Simulation summary

r2SCAN run on CuAlP4 [P4_1] finished: net magnetic moment = 0.00 μB per atom
r2SCAN+U run on Y2Ni2O7 [Fd-3m], (2 1 1)-oriented surface, no spin finished: surface energy = 1.66 J/m²
r2SCAN run on Sc2ZrN [P6_3/mmc], neutral N vacancy (VN) finished: change of the net moment by a vacancy = 1.16 μB
r2SCAN run on Mg8Si7PoF48 [R-3], (2-1-13) surface (remark: perhaps lowered by a distortion) finished: surface energy = 0.84 J/m²
r2SCAN run on Bi9AuNb4W4O36 [Pm] finished: bulk modulus = 70 GPa
r2SCAN+rVV10 run on CsYS2 [R-3m], gap: HSE06, wavelength: 589, thickness: 500 finished: calculated Kane energy of the transition across the least direct gap = 1.28 eV
r2SCAN run on Y4N2Te3 [Pnna] finished: net magnetic moment = 0.00 μB per atom
r2SCAN run on Tl3Sc5O12 [P1] finished: volume = 13.0 Å³ per atom
r2SCAN run on FePd7 [I4/mmm] finished: formation energy = -0.11 eV per atom
r2SCAN run on Sn6As4OS [P1] finished: calculated band gap = 0.00 eV
r2SCAN+rVV10 run on Sn2OF2 [C2/m] finished: volume = 18.0 Å³ per atom [lab value: volume 18.87 Å³/atom (diffraction)]
G₀W₀@r2SCAN run on LaY2O3(OH)Se [R-3m] finished: calculated band gap by G0W0 = 4.27 eV
r2SCAN run on Y2MgCu2 [P4/mbm], (1 0 1)-oriented surface finished: surface energy = 1.23 J/m²
r2SCAN run on beta-magnesium molybdate finished: shear modulus = 34 GPa, Young's modulus = 92 GPa
r2SCAN run on MnCoPtSn [P4/nmm] finished: net magnetic moment = 1.36 μB per atom
r2SCAN+rVV10, against HSE06's band edges run on ordered Cs2Mg0.75Cd2.25TeS3 [Pc], Na dopant on a Cd site (NaCd) finished: dopant acceptor level above the valence-band top = 0.96 eV, defect's deepest level, from the nearer band edge = 0.96 eV
r2SCAN run on Rb16K16NaO8Cl15 [P2] finished: electronic permittivity by r2SCAN = 2.77
r2SCAN+rVV10 run on Ca7Mg2Sb2Te6 [P-3m1] finished: volume = 30.9 Å³ per atom
the study of a defect (r2SCAN+rVV10, against HSE06's band edges, with one trapped carrier's self-interaction removed) run on GeSi5C6 [P31m], B dopant on a C site (BC) finished: defect's formation energy in mid-gap, under the growth that favours it = 1.50 eV
r2SCAN+U run on Hg4Ti6Ta4O25 [C2], (010) surface finished: surface energy = 0.82 J/m²
r2SCAN run on ScGeBi [Cmcm], (0 1 0)-oriented surface finished: work function = 4.08 eV
r2SCAN run on BaTh10MgP12 [P63/mmc] finished: bulk modulus = 98 GPa
r2SCAN+rVV10 run on Hg32Be6GeTcSe40 [P-4] finished: density = 7.63 g/cm³, energy above competing phases = 76 meV/atom, cohesive energy = 2.36 eV/atom, states at Fermi level = 0.00 per eV per atom
HSEsol run on Cs16Ag7Bi8IrBr48 [I4/m] finished: formation energy = -1.21 eV per atom
r2SCAN run on Tb4Zr2N5 [P-3m1] finished: density = 8.75 g/cm³, energy above competing phases = 73 meV/atom, states at Fermi level = 0.34 per eV per atom
a learned potential, on a structure that the potential relaxed and DFT didn't run on Li2Mg2Te3 [Cmcm] finished: volume by a learned potential, on a structure that it relaxed and DFT didn't = 30.01 Å³ per atom, formation energy by a learned potential, on a structure that it relaxed and DFT didn't = -1.040 eV per atom, energy above rivals by a learned potential, on a structure that it relaxed and DFT didn't = 91 meV per atom
HSE06 run on zircon-type holmium orthovanadate (remark: 4f levels left out) finished: calculated band gap = 4.49 eV [lab value: band gap 3.79 eV (optical absorption)]
r2SCAN run on Pt5AlSi [P4/mmm], (0 0 1)-oriented surface finished: surface energy = 2.05 J/m²
r2SCAN run on Y3ScAl4O12 [Pm] finished: formation energy = -3.61 eV per atom
r2SCAN run on TlCaPb2SnV3O12 [P-1], (0 0 1)-oriented surface finished: ionization potential = 6.23 eV
r2SCAN+U run on Ti3W2O10 [P2_1/c] finished: volume = 10.9 Å³ per atom
r2SCAN run on SrZrSb [P4/nmm] finished: volume = 29.5 Å³ per atom